Calculated properties

Task: estimate the r2SCAN+rVV10 result for half-Heusler MnLiAs(110) surface.
Answer: specific surface energy 0.9 J m⁻²

Task: estimate the PBEsol+DMFT at 600 K with a fixed double counting result for rhombohedral Cu5Co3 (space group R-3m) (double counting: fixed, bands: pbesol, kelvin: 600).
Answer: magnetic-ion share of the DMFT DOS at the gap edge where that share is smaller (0 if gapless or if a wide band sets the gap) 0.00 %

Q: What does r2SCAN+U give for orthorhombic WCu3O5 (space group Pma2)?
A: The net magnetic moment μ is 0.0 μB/atom.

Task: estimate the vdW-DF3-opt2 result for cubic tin selenide (space group P213).
Answer: volume 29 Å³/atom
Experimentally, SnSe (Fm-3m) has a volume of 27.27 Å³/atom (diffraction).

Q: What does r2SCAN+rVV10 give for tetragonal Ga2PdTe4 (space group I4/m) (ISPIN = 1)?
A: The mass per unit volume is 6.16 g/cm^3 and the crystal binding energy relative to isolated atoms is 3.29 eV per atom.

Task: estimate the r2SCAN result for monoclinic terbium(III) oxide (space group C2/c) (remark: 4f levels left out).
Answer: theoretical min. direct gap 3.86 eV
In the lab, Tb2O3 (Ia-3) shows a band gap of 3.8 eV (optical edge).

Task: estimate the r2SCAN result for monoclinic MnGeSi2N5 (space group P21/m).
Answer: E_form -0.8 eV per atom

Q: What does r2SCAN give for monoclinic SnCr3S3 (space group Cm)?
A: The volume is 18 Å³/atom.